Formula; Space group; Case; Theory; Remark; Result; lab value
NaLuAs2O7; C2, no. 5; -; PBEsol; -; "Voigt–Reuss–Hill shear modulus 35.65 GPa; isotropic Young's modulus in the Voigt–Reuss–Hill (VRH) scheme 93.48 GPa; isotropic Poisson ratio (VRH) 0.311; longitudinal sound speed in the polycrystalline material 5.122 km s⁻¹; transverse acoustic velocity vT in polycrystalline form 2.682 km s⁻¹"; -
Mg2CdZnO4; R-3m; +2% uniaxial strain along [0001]; PBEsol; -; mean transverse normal strain -0.496 %; -
ZrIrBi; F-43m, no. 216; -; r2SCAN; -; "volumetric mass density 12.23 g/cm^3; ⟨dNN⟩ 2.790 Å; lattice constant a 6.444 Å; ⟨dNN⟩ (Bi site, 4-fold coordination) 2.790 Å"; -
Ag2Al; P-62m, no. 189; -; PBEsol; -; average DOS within approximately ±0.2 eV of the Fermi level 0.261 states/eV per atom; -
SrCa2Se3; P-3m1; -; PBEsol; doubtful: it relaxed to a cell whose proportions differ from the given one's by over 8%; computed bandgap energy 1.91 eV; -
Ni5Pb; R32, no. 155; -; PBEsol; -; lowest zone-center optical phonon frequency (negative if imaginary) 87.62 1/cm; -
CrIr5; Cmmm, no. 65; -; HSEsol; -; "average DOS within approximately ±0.2 eV of the Fermi level 0.556 states/eV per atom; spin polarization near the Fermi level 26.34 %; largest on-site spin moment 2.824 μ_B"; -
D022 VPt3; I4/mmm, no. 139; -0.75% uniaxial strain along [110]; SOGGA11; -; average volume per atom 14.7 Å³ per atom; unstrained VPt3 (I4/mmm): volume = 14.58 Å³/atom (diffraction)
Ta2SiGe3; P3m1, no. 156; -; optB88-vdW; -; average DOS within approximately ±0.2 eV of the Fermi level 0.790 states/eV per atom; -
BaIr; R-3m, no. 166; at 2 GPa; r2SCAN; doubtful: the run may have ended in a false, metastable or unconverged electronic or spin state; "c-axis lattice parameter 24.47 Å; volumetric mass density 8.192 g/cm^3"; -
La6IrO12; R-3, no. 148; +1.6% uniaxial strain along [0001]; r²SCANh; -; computed bandgap energy 2.03 eV; -
CoCuTi2; Imm2; -; PBEsol; -; "volumetric mass density 6.806 g/cm^3; ⟨dNN⟩ 2.500 Å; lattice constant a 3.026 Å; unit-cell parameter b 4.094 Å; c-axis lattice parameter 8.594 Å; ⟨dNN⟩ (Ti site, 12-fold coordination) 2.712 Å"; -
PdNiSb; F-43m, no. 216; on the lattice of AuNiSb; MS2; -; magnetization M 0.00 Bohr magnetons per atom; -
PdSnTe4; C2/m, no. 12; on the lattice of PdSnSe4; r²SCAN+D3(BJ); -; lowest zone-center optical phonon frequency (negative if imaginary) 32.48 1/cm; -
Al2Ga2SnAs2Se; C2, no. 5; -; TM; -; energy of mixing ΔE_mix (reference states: Ga4SnAs2Se and Al4SnAs2Se, both in space group I-42m) -1.050 meV/atom; -
Li2CdSnS4; I-42m, no. 121; -1.5% biaxial strain in the (001) plane; r2SCAN; -; ε(0) 7.7; -
In2Al3P5; R3m, no. 160; -; PET-OMat-S (machine-learned potential); -; "Voigt–Reuss–Hill shear modulus 38.73 GPa; isotropic Young's modulus in the Voigt–Reuss–Hill (VRH) scheme 98.49 GPa; C11 128.8 GPa; C12 45.83 GPa; C13 38.36 GPa; C33 144.3 GPa"; -
ZrRuNiZn; Pmmm; -; vdW-DF; doubtful: it includes the strain energy of another functional's geometry; ΔHf -0.45 eV/atom; -
rutile RuO2; -; -; mBEEF; -; average volume per atom 10.4 Å³ per atom; volume = 10.46 Å³/atom (diffraction)
In5AlN3P3; P3m1, no. 156; -; r²SCAN+SOC; -; ΔHf -0.20 eV/atom; -
fluorite-type CoSi2; -; -; HSE06; -; average volume per atom 12.3 Å³ per atom; volume = 12.87 Å³/atom (diffraction)
Co4GaAl2Sn; Pmmm, no. 47; -; PBEsol; -; magnetization M 0.19 Bohr magnetons per atom; -
NbAl2; Pmmn, no. 59; -; HSE06; -; average volume per atom 16.9 Å³ per atom; -
RbBiS2; R-3m, no. 166; -; WC; -; computed bandgap energy 1.28 eV; band gap = 1.36 eV (300 K, thermal gap)